With DFT-LDA, we obtain for Sb4As3I3 (Cm) a computed band gap of 0.00 eV. Calculations on ZrNbTi2O8 (#21) with GGA-PBEsol yield a computed band gap of 0.00 eV. With r2SCAN+rVV10, we obtain for HfZrSe4 (C2/m) (+1% biaxial strain in the (100) plane) a computed band gap of 0.69 eV. With WC, we obtain for GeO2 (#136) (on the lattice of TiO2) a computed band gap of 0.51 eV. When unstrained GeO2 (rutile, P42/mnm) is measured, the band gap is 4.68 eV (10 K, optical absorption). With PW91, we obtain for face-centered cubic Pt a computed band gap of 0.00 eV. Measurements on it find a band gap of 0 eV (a metal, no gap). Calculations on ordered In0.5Al0.5Se0.5Te0.5 (#156) with GW (G₀W₀@PBE) yield a computed band gap of 1.12 eV. With r2SCAN+D4, we obtain for ordered In0.75Ga0.25Se (#156) (-1.2% uniaxial strain along [1-100]) a computed band gap of 0.83 eV. With GGA-PBE, we obtain for ordered BaZr0.5Ti0.5O3 (#225) a computed band gap of 2.47 eV. Experiment gives BaZr0.5Ti0.5O3 (alloy, Pm-3m) a band gap of 3.3 eV (diffuse reflectance). With r2SCAN meta-GGA, we obtain for diamond cubic Si (#227) a computed band gap of 0.71 eV. As measured, Si (Fd-3m) has a band gap of 1.12 eV (diamond cubic, 300 K, absorptance spectroscopy with Tauc analysis). Calculations on PdSn4 (#68) (on the lattice of AuSn4) with DFT-LDA yield a computed band gap of 0.00 eV. With DFT-LDA, we obtain for ZrSiC2 (#156) (-1% biaxial strain in the (0001) plane) a computed band gap of 0.56 eV. With GGA-PBE, we obtain for ordered Sn0.375Si0.625 (#160) (+2% biaxial strain in the (0001) plane, other dimensions held) a computed band gap of 0.00 eV. Calculations on ordered ZnS0.625Se0.375 (#156) with HSE06@PBE yield a computed band gap of 2.50 eV. Calculations on CdGa2SnO6 (#187) (on the lattice of CdIn2SnO6) with r2SCAN meta-GGA yield a computed band gap of 0.00 eV. Calculations on Ge2SSe (Pmm2) (on the lattice of Sn2SSe) with revPBE yield a computed band gap of 0.73 eV. In the lab, unstrained Ge2SSe (alloy, Pnma) shows a band gap of 1.28 eV (optical absorption). With r2SCAN meta-GGA, we obtain for ordered Ge0.75Sn0.25 (#115) a computed band gap of 0.00 eV. With GGA-PBEsol, we obtain for PtNi2PdGe2Si2 (#6) (on the lattice of PtCoNi2Ge2Si2) a computed band gap of 0.00 eV. With HSE06@PBE, we obtain for ordered AlP0.5As0.5 (#25) a computed band gap of 2.06 eV. Calculations on ordered Mg0.5Zn0.5O (#123) (+2% uniaxial strain along [100], other dimensions held) with HSE06 hybrid DFT yield a computed band gap of 3.47 eV. When Mg0.5Zn0.5O (alloy) is measured, the band gap is 4.5 eV (film, metastable solid solution). Calculations on NaO (#189) (-2.4% biaxial strain in the (11-20) plane, other dimensions held) with DFT-LDA yield a computed band gap of 1.91 eV. With GGA-PBE, we obtain for Zr6GaSn (P-6m2) (-3% biaxial strain in the (0001) plane, other dimensions held) a computed band gap of 0.00 eV. With r2SCAN meta-GGA, we obtain for TiVZn6 (P4/mmm) (+1% uniaxial strain along [110]) a computed band gap of 0.00 eV. Calculations on Au2O3 (#43) with HSE06@PBE yield a computed band gap of 2.50 eV. Calculations on GaBN2 (#189) with rev-vdW-DF2 yield a computed band gap of 2.32 eV. Calculations on ordered Sc0.5In0.5N (#129) with GW (G₀W₀@PBEsol) yield a computed band gap of 1.65 eV. Calculations on Ge2SnN4 (#6) with HSE06@PBE yield a computed band gap of 2.39 eV. Calculations on Ba2InSbSe5 (Cmc21) with HSE06@PBE yield a computed band gap of 1.35 eV. Measurements on it find a band gap of 1.92 eV (powder). With RPBE, we obtain for SrSc2Si2 (#99) a computed band gap of 0.41 eV. With HSE06@PBE, we obtain for ordered Ge0.2Si0.8C (#156) (-0.5% biaxial strain in the (0001) plane) a computed band gap of 2.24 eV. With WC, we obtain for ZrHfCN (#160) a computed band gap of 0.00 eV. With revPBE, we obtain for rutile TiO2 a computed band gap of 1.87 eV. When it is measured, the band gap is 3.0 eV (rutile, direct). Calculations on ordered Sn0.25Si0.75 (#160) with HSE06@PBE (remark: doubtful: the step to a band edge, which was taken from another method's bands, may not hold here) yield a computed band gap of 0.65 eV.